Simulation summary

Measurements on InP (F-43m) find a volume of 25.27 Å³/atom (diffraction). With r2SCAN, we obtain for WZ InP an average volume per atom of 25.7 Å3/atom.
With MACE-MPA-0 (machine-learned potential), we obtain for Mo1 Re1 (space group Pm-3m) (P = 16 GPa) an average volume per atom of 14.7 Å3/atom.
In experiments on Ge1 O2 (P42/mnm), the volume is 9.26 Å³/atom (diffraction). With MACE-MPA-0 (machine-learned potential), we obtain for Ge1 O2 (space group Fddd) an average volume per atom of 16.9 Å3/atom.
With PBEsol, we obtain for C2 Si1 Ta1 (space group P3m1) (P = 1.5 GPa) an average volume per atom of 12.1 Å3/atom.
With PBE, we obtain for PdPt5Ge3 (space group Amm2) an average volume per atom of 15.9 Å3/atom.
Calculations on Ba3 Hf1 O9 Ti2 (space group Pmm2) (ε_biax = +1.6% in the (001) plane) with PBE yield an average volume per atom of 14.1 Å3/atom.
When unstrained RuAl (Pm-3m) is measured, the volume is 13.39 Å³/atom (diffraction). With PBEsol, we obtain for CsCl-type RuAl (-2.4% uniaxial deformation along [110]) an average volume per atom of 13.2 Å3/atom.
Calculations on rhombohedral Ba2BiTaO6 (ε_biax = -1% in the (0001) plane) with PBEsol yield an average volume per atom of 15.5 Å3/atom.
With PBE+D3(BJ), we obtain for GeSi2O6 (space group C222) (at 12 GPa) an average volume per atom of 13.0 Å3/atom.
Calculations on S1 Se1 W1 (space group P-6m2) with r2SCAN+D3(BJ)-ATM yield an average volume per atom of 19.5 Å3/atom.
With PBEsol, we obtain for Al6 Mo1 Ti1 (space group P4/mmm) an average volume per atom of 15.1 Å3/atom.
With r2SCAN, we obtain for Ca2 O6 Sn1 Ti1 (space group Pmm2) an average volume per atom of 12.5 Å3/atom.
With PBEsol+U, we obtain for Cr1 F3 (space group R-3c) (ε_biax = +1.2% in the (0001) plane) an average volume per atom of 11.6 Å3/atom.
With PBEsol, we obtain for Cd1 O3 P1 (space group R3) (-1.2% uniaxial deformation along [0001]) an average volume per atom of 16.4 Å3/atom.
Calculations on Ge1 N8 Si5 (space group Pm) (-2.25% uniaxial deformation along [001]) with GFN1-xTB (tight binding) yield an average volume per atom of 11.5 Å3/atom.
Calculations on Ag2 Au2 Na1 P4 (space group P-3m1) with LDA yield an average volume per atom of 19.9 Å3/atom.
Measurements on Ge1 N2 Zn1 (Pna21) find a volume of 11.40 Å³/atom (diffraction). With PBEsol, we obtain for Ge1 N2 Zn1 (space group R3m) an average volume per atom of 11.7 Å3/atom.
Calculations on Al1 As1 In1 P1 (space group Pmm2) (ε_biax = -0.75% in the (001) plane) with MACE-MPA-0 (machine-learned potential) yield an average volume per atom of 24.6 Å3/atom.
With SevenNet-l3i5 (machine-learned potential), we obtain for F5 Li1 Na4 (space group R-3m) (-0.5% uniaxial deformation along [0001]) an average volume per atom of 12.0 Å3/atom.
Calculations on C1 Hf1 N2 Zr2 (space group P-3m1) with r2SCAN yield an average volume per atom of 12.3 Å3/atom.
Calculations on Ga3 N1 P2 (space group Cmc21) (+2.4% uniaxial deformation along [001]) with PBEsol yield an average volume per atom of 16.9 Å3/atom.
With r2SCAN, we obtain for Ge1 In2 O6 Zn1 (space group P-6m2) an average volume per atom of 12.0 Å3/atom.
With SevenNet-l3i5 (machine-learned potential), we obtain for Co1 Pt2 Rh1 (space group C2/m) (+1% uniaxial deformation along [001]) an average volume per atom of 14.5 Å3/atom.
Measurements on CdSe (P63mc) find a volume of 28.05 Å³/atom (diffraction). Calculations on wurtzite CdSe (space group P63mc) with PBEsol yield an average volume per atom of 28.3 Å3/atom.
Calculations on VNbN2 (space group P3m1) with PBE yield an average volume per atom of 12.0 Å3/atom.
With PBE+D3(BJ), we obtain for Mo4 S1 Se7 (space group Pm) (-1.2% uniaxial deformation along [100]) an average volume per atom of 19.2 Å3/atom.
Calculations on Lu2CrN2O2 (space group P-6m2) (at 3 GPa) with MACE-MPA-0 (machine-learned potential) yield an average volume per atom of 12.7 Å3/atom.
With PBE+D3(BJ), we obtain for wurtzite MgSe (space group P63mc) an average volume per atom of 26.4 Å3/atom.
In experiments on Hf1 O4 Si1 (I41/amd), the volume is 10.73 Å³/atom (diffraction). Calculations on Hf1 O4 Si1 (space group F-43m) with rev-vdW-DF2 yield an average volume per atom of 23.0 Å3/atom.
Calculations on Hf1 La1 N2 (space group P4/mmm) with PBEsol yield an average volume per atom of 14.6 Å3/atom.
Calculations on Mg1 O2 Zn1 (space group P3m1) (ε_biax = +1.6% in the (0001) plane) with PBE+D3(BJ) yield an average volume per atom of 12.1 Å3/atom.
With r2SCAN, we obtain for C1 Si5 (space group P-6m2) (ε_biax = +1% in the (0001) plane) an average volume per atom of 17.0 Å3/atom.